Formula & Symmetry & Case & Functional & Remark & Result & measured \\
\hline
scandium indium zirconium nitride ScInZr2N4 & #160 & neutral indium on the zirconium site (In(Zr)) (site 1 of 2), 32-atom cell & r²SCAN+rVV10 & - & density of states within about 0.4 eV of the Fermi energy 0.164 states/eV per atom & - \\
indium nitride (InN) & - & film with its surfaces parallel to the (110) planes, about 11 Å thick, with B for the outermost In & PBE0@PBE & - & electron affinity χ 5.76 eV & - \\
Al2NP(11-20) slab & #160 & 5.2 Å film & PBEsol & - & calculated smallest direct gap 0.778 eV & - \\
copper chromium disulfide (CuCrS2) & #160 & (11-20) surface plane, 5.3 Å film & LDA+U & - & highest spin magnetic moment among all atomic sites 3.371 μ_B & - \\
C11b tungsten disilicide(110) slab & - & 6.9 Å film & PBE & - & density of states within about 0.2 eV of the Fermi energy 0.719 states/eV per atom & - \\
Mg3CdO4 & Pm-3m & - & r2SCAN & - & calculated widest DOS gap near the Fermi level EF 1.821 eV; calculated energy separation between the highest filled and lowest empty states 1.821 eV & - \\
chromium silicon telluride (CrSiTe3) & #148 & - & HSEsol & doubtful: the step to a band edge, which was taken from another method's bands, may not hold here & calculated Eg 0.88 eV & band gap = 0.4 eV (layered rhombohedral R-3, single crystal, 300 K, UV-visible absorption) \\
gallium aluminum phosphide GaAlP2 & #156 & - & PBE & - & average volume per atom 20.9 Å³/atom & - \\
CaCdGeP2(11-20) slab & #186 & 4.0 Å film & PBEsol & - & calculated smallest direct gap 0.699 eV & - \\
GaAl5AsP5 & Pmm2 & - & PET-OMAD-S (machine-learned potential) & - & bulk modulus B 79 GPa & - \\
Bi2Te2S & #160 & - & PBE+D3(BJ) & - & average volume per atom 30.5 Å³/atom & Bi2Te2S (R-3m): volume = 32.29 Å³/atom (diffraction) \\
CsRbSnBr3I3 & #5 & - & PET-OMAD-S (machine-learned potential) & - & frequency of the highest optical mode at Γ in the computed cell 194.7 cm⁻¹ & - \\
FeB-type hafnium monosilicide & #62 & neutral silicon vacancy (V(Si)), 32-atom cell, Si-rich & PBE & - & E_form 2.52 eV & - \\
HfRu & Cmmm & Au substituting for Ru, under -2% of biaxial strain in the (110) plane, 1 in 16 & r2SCAN & - & density of states within about 0.4 eV of the Fermi energy 0.343 states/eV per atom & - \\
HfTiSiGeTe8 & - & sheet & PBE & doubtful & electron affinity χ 4.11 eV & - \\
titanium tantalum niobium boride Ti2TaNbB8 & #47 & - & revTPSS & doubtful: it includes the strain energy of another functional's geometry & formation energy per atom -0.97 eV/atom & - \\
Ru-Ni-Cu compound Ru2NiCu & #166 & (11-20) surface plane, 3.9 Å film & PET-OMat-S (machine-learned potential) & - & E_surf 2.36 J m-2 & - \\
antifluorite Rb2Se & Fm-3m & (110) surface, 5.7 Å film & PBE+D3 & - & electron affinity χ 1.58 eV & - \\
Fe-Co compound Fe7Co & #229 & substitutional manganese impurity at the cobalt site (Mn(Co)), 1 in 4 & PBEsol & - & substitution energy 0.36 eV & - \\
indium gallium aluminum arsenide InGa2Al2As5 & #44 & (010) surface plane, 4.0 Å film & RPBE & doubtful: it includes the strain energy of another functional's geometry & E_surf 0.39 J m-2 & - \\
AgBiPCl & - & substitutional sulfur impurity at the phosphorus site (S(P)) in a sheet, under +1% of biaxial strain in its plane, 25% S & WC & doubtful & work function φ 3.95 eV & - \\
CoSb2Te4 & #166 & - & optB88-vdW & doubtful: it includes the strain energy of another functional's geometry & formation energy per atom 0.06 eV/atom & - \\
Fe2CoNi & I-4m2 & (100) surface, 5.2 Å film & MEAM (force field) & - & E_surf 2.32 J m-2 & - \\
Au-Cu-Sn compound Au2CuSn3 & #193 & substitutional silver impurity at the copper site (Ag(Cu)), 25% Ag & PW91 & - & density of states within about 0.4 eV of the Fermi energy 0.380 states/eV per atom & - \\
β-indium monoselenide & - & nanosheet, 1 layer & HSE06@PBE & - & calculated smallest direct gap 2.436 eV & bulk InSe (P63/mmc): band gap = 1.34 eV (single crystal, 17 K, optical absorption edge) \\
orthorhombic nickel germanide(100) slab & - & 10.6 Å film & PBE & doubtful: it includes the strain energy of another functional's geometry & E_surf 1.65 J m-2 & - \\
TaWS3Se & P3m1 & Sb substituting for Se, 1 in 4 & rev-vdW-DF2 & doubtful: it includes the strain energy of another functional's geometry & substitution energy 2.30 eV & - \\
Fe-Co compound Fe3Co & #51 & (100) surface plane, 4.0 Å film & PBEsol & - & magnetic moment per atom 2.42 μB per atom & - \\
Ni4GeSi3 & Pm & - & r2SCAN & - & density of states within about 0.4 eV of the Fermi energy 0.261 states/eV per atom & - \\
magnesium metagermanate (MgGeO3) & #12 & (100) surface plane, 18.5 Å film & MACE-MPA-0+D3(BJ) (machine-learned potential) & - & E_surf 0.59 J m-2 & - \\
Zr-Cu-In-Bi compound ZrCuInBi & #129 & (100) surface plane, 4.2 Å film & PW91 & doubtful: it includes the strain energy of another functional's geometry & E_surf 0.53 J m-2 & - \\
Co2Cu & P-3m1 & - & PBEsol & doubtful & density of states within about 0.2 eV of the Fermi energy 0.753 states/eV per atom & - \\